Simulation summary

Crystal & Space group & System & Method & Remark & Result & experiment \\
\hline
NbTaCu₂O₆ & C2/m & - & PBEsol & - & B_0 52 GPa & - \\
CuIrLi₄ & I422 & - & rev-vdW-DF2 & - & near-Fermi-level density of states (DOS, window half-width ≈ 0.2 eV) 0.272 states/eV per atom & - \\
Ag₃Cu₃Pt₂La₄ & Fmm2 & - & PET-OMat-S (machine-learned potential) & - & highest Γ-point phonon frequency of the simulation cell 200.6 cm-1 & - \\
Sn₃O₄ & Pbam & - & r2SCAN & doubtful: two programs disagree under PBEsol & lattice parameter a 7.696 Å & - \\
Sr₂Ba₂AsSbBr₂ & P2/m & - & HSE06 & - & Sr₄AsSbBr₂–Ba₄AsSbBr₂ mixing energy (P2/m endmembers as reference) 16.83 meV atom⁻¹ & - \\
MnFr₂I₆ & Fm3̄m & - & HSE06 & - & calculated energy band gap 0.30 eV & - \\
Zr₂Hg₃Cs₂S₈ & P1̄ & - & HSE12s & - & electron effective mass 0.57 m_0 & - \\
In₂Ti₆P & P6̄2m & - & PBEsol & - & B_0 119 GPa & - \\
Al₆GaBN₈ & F4̄3m & - & HSE06+BSE & - & RI at 589 nm (incl. excitons) 2.231 & - \\
Mg₄CdSSe₄ & I4̄m2 & - & r2SCAN & - & electron effective mass 0.22 m_0 & - \\
AgPtCd₂ & P4/mmm & using the Mg₂PtAg cell parameters & rev-vdW-DF2 & - & calculated energy band gap 0.00 eV & - \\
CoRuBaAs₂ & I4̄m2 & - & HSE06 & - & formation enthalpy -0.65 eV atom⁻¹ & - \\
GaAuYMg & F4̄3m & +1% uniaxial deformation along [110] & r2SCAN+SOC & doubtful & near-Fermi-level density of states (DOS, window half-width ≈ 0.2 eV) 0.319 states/eV per atom; mean carrier speed at the Fermi energy 8.621 10⁵ m/s & - \\
AlGaSc₂N₄ & P4/mmm & - & HLE16 & - & directionally averaged hole effective mass (harmonic mean) 0.312 m_0 & - \\
Na₂FrAsS₄ & I4̄2m & (100)-plane biaxial strain: +2.25%, cell clamped out of plane & SCAN & - & calculated lowest direct bandgap 2.460 eV & - \\
InScN₂ & I4₁/amd & - & LDA & - & electron effective mass 0.60 m_0 & - \\
PGaSO₆ & P312 & - & LDA & doubtful & direction-averaged optical dielectric constant 7.201; direction-averaged n(0) 2.683 & - \\
Cd₅S₃Se₂ & I4̄m2 & -2% uniaxial deformation along [001] & SevenNet-l3i5 (machine-learned potential) & - & lowest q = 0 optical phonon frequency ν_opt (minus sign if imaginary) 35.83 cm-1 & - \\
SiC & P3m1 & - & LDA & - & mean atomic volume 10.2 Å³ per atom & SiC (R3m): volume = 10.33 Å³/atom (diffraction) \\
ZrOTe & P4/nmm & - & r2SCAN & - & mean atomic volume 20.7 Å³ per atom & - \\
SnPbS₂ & P4/mmm & - & PET-OMAD-S (machine-learned potential) & without LO-TO splitting & top zone-centre optical mode 139 cm-1 & - \\
In3GaAl2P4As2 & Cm & - & r2SCAN & - & formation enthalpy -0.50 eV atom⁻¹ & - \\
ScFClI & R3m & - & rVV10+SOC & - & calculated lowest direct bandgap 1.150 eV & - \\
CaRaSe₂ & R3̄m & - & r2SCAN & without LO-TO splitting & top zone-centre optical mode 199 cm-1 & - \\
SrAu₄As₂ & R3̄m & - & r2SCAN+SOC & - & formation enthalpy -0.34 eV atom⁻¹ & - \\
Ge₄SSe₂Te & C2/m & - & r2SCAN & - & ρ_calc 5.571 g cm⁻³; average nearest-neighbor distance 2.774 Å; lattice parameter a 13.32 Å; unit-cell edge length b 4.002 Å; cell length c 6.891 Å; cell angle beta (conventional cell) 99.45 degrees & - \\
BiLuSr₂O₆ & Fm3̄m & - & LDA & doubtful: it includes the strain energy of another functional's geometry & formation enthalpy -2.73 eV atom⁻¹ & - \\
Pd4GeSi & P4mm & - & HSE06 & - & mean atomic volume 14.9 Å³ per atom & - \\
SnAl₄Ga₂La₄Ge & Imm2 & - & PBEsol & - & mean atomic volume 24.0 Å³ per atom & - \\
Pd₅LiAs & P4/mmm & - & r2SCAN & - & lowest q = 0 optical phonon frequency ν_opt (minus sign if imaginary) 81.76 cm-1 & - \\
HfGe & Fm3̄m & - & HSE06 & - & near-Fermi-level density of states (DOS, window half-width ≈ 0.2 eV) 0.192 states/eV per atom; mean carrier speed at the Fermi energy 6.533 10⁵ m/s & - \\
AlIn₂ScN₄ & Cmmm & - & PBEsol & without LO-TO splitting & top zone-centre optical mode 645 cm-1 & - \\